We ran r2SCAN on Hf$_2$OSi [P6$_3$/mmc, #194] ((0001) plane strained biaxially by +0.5%) and found that its strain perpendicular to the (0001) plane is -0.485 %. When wurtzite BP [P63mc] (-3.6% uniaxial strain along [0001], other dimensions held) is calculated with SOGGA11, the ε(0) is 9.6. As measured, unstrained BP (F-43m) has a static permittivity of 11.